Computed values

ZrW2O8 (zirconium tungstate) in P-3m1 by DFT (r2SCAN) → atomic volume 16.8 Å³ per atom; vs experimental value: ZrW2O8 (P213): volume 17.44 Å³/atom (diffraction)
KHfF5 in C2221 by r2SCAN+rVV10 → formation energy -3.83 eV/atom
TlLiGe in F-43m by DFT (r2SCAN) → total magnetic moment per atom 0.00 Bohr magnetons per atom
CsInS2 in I-42d by DFT (r2SCAN) → total magnetic moment per atom 0.00 Bohr magnetons per atom